Calculated properties

formula; space group; system; theory; remark; result; observed
orthorhombic Cu2NiCo; Imm2; -; PBEsol; -; "lattice parameter along the a axis 2.464 Å; unit-cell parameter b 8.286 Å; lattice parameter c 4.285 Å; ρ 9.289 g cm⁻³; ⟨dNN⟩ 2.464 Å; shortest Ni–neighbor distance in the first coordination shell 2.464 Å"; -
La2ScAlO6; Fm-3m; -; r²SCAN; -; "lattice parameter along the a axis 7.823 Å; ρ 6.185 g cm⁻³; ⟨dNN⟩ 2.068 Å"; -
tetragonal CrLiF4; I41/amd; -; PBE+U; -; calculated bandgap energy 2.1 eV; -
R8 Si; R-3; +2% biaxial strain in the (0001) plane; SCC-DFTB (tight binding); -; "strain energy per atom 9.178 meV atom⁻¹; average in-plane stress (σxx + σyy)/2 (tensile > 0) 3.957 GPa"; -
A15 AuTa3; -; biaxially strained by +0.75% in the (001) plane; LDA; -; volume per atom 17 A^3/atom; unstrained AuTa3 (Pm-3n): volume = 17.78 Å³/atom (diffraction)
delafossite InAgO2; -; -; HSE03; -; calculated minimum direct band gap 2.329 eV; smallest direct gap = 3.0 eV (3-layer polytype, powder, diffuse reflectance)
orthorhombic TiHfO4; Pnc2; -; LAK; doubtful; conduction-band effective mass 2.06 m_0; -
Ga3ScO6; R3; -; r²SCAN; -; "hole conductivity effective mass (directional harmonic mean) 1.957 m_0; modulus of rigidity (Hill average) 92.12 GPa; Hill-averaged Young's modulus 242.0 GPa; elastic constant C11 374.8 GPa; elastic constant C12 180.7 GPa"; -
rhombohedral GeSi3; R3m; under 1.5 GPa pressure; GFN1-xTB (tight binding); -; frequency of the lowest Γ-point optical mode (negative values denote imaginary frequencies) 76.04 cm^-1; -
rhombohedral FePSe3; R-3; biaxially strained by -0.5% in the (0001) plane; PBE+D3(BJ); doubtful; strain component in the direction normal to (0001) 0.982 %; -
GeSb2SeTe3; -; two-dimensional crystal; PBE+D2; -; calculated bandgap energy 0.7 eV; -
tetragonal HgCdSe2; P-4m2; -; PET-MAD-S 1.6 (machine-learned potential); -; ΔE (vs. P3m1 phase) -0.05 meV atom⁻¹; -
monoclinic WSTe; Cm; -2.4% [100] uniaxial strain, lateral dimensions fixed; PBE+D3(BJ); -; "⟨dNN⟩ 2.498 Å; shortest S–neighbor distance in the first coordination shell 2.389 Å; maximum first-shell bond length around sulfur 2.440 Å"; -
Al2AsSb; Cm; -1.6% biaxial strain in the (100) plane; PET-OMat-S (machine-learned potential); -; volume per atom 26 A^3/atom; -
orthorhombic SnSiSe4; Fmm2; -; PBE; -; volume per atom 35 A^3/atom; -
ZrSi3O8; Fmm2; -3% uniaxial strain along [001]; PBE; -; "strain energy per atom 4.218 meV atom⁻¹; uniaxial stress σ (positive in tension) -1.969 GPa"; -
rhombohedral B5NP2As2; R3m; -; PET-MAD-S 1.6 (machine-learned potential); -; "modulus of rigidity (Hill average) 106.3 GPa; Hill-averaged Young's modulus 263.4 GPa; elastic constant C11 285.3 GPa; elastic constant C12 151.3 GPa; elastic constant C13 50.02 GPa; elastic constant C33 440.1 GPa"; -
trigonal NbZrHfN3; P3m1; -; r²SCAN; -; volume per atom 11 A^3/atom; -
Sr2HfPbO6; C2/m; -; LAK; -; conduction-band effective mass 0.41 m_0; -
BiSbSe3; -; two-dimensional crystal; PBE; -; "⟨dNN⟩ 2.881 Å; height difference Δz between the highest and lowest atoms 6.974 Å; lattice parameter along the a axis 4.117 Å; average distance from the Se site to its first coordination shell 2.952 Å"; -
monoclinic Ta2Fe2MnO8; C2/c; -; PBE+U; -; net magnetization 0.0 μB/atom; -
monoclinic TaMnSrO5; C2/c; -; r²SCAN; -; maximum spin magnetic moment on a single atom 3.600 μB; -
Sn2GeSe6; -; two-dimensional crystal; HSE06@PBE; -; calculated minimum direct band gap 1.469 eV; -
hexagonal Rb3Cl2I; P-6m2; -; optB88-vdW; -; volume per atom 39 A^3/atom; -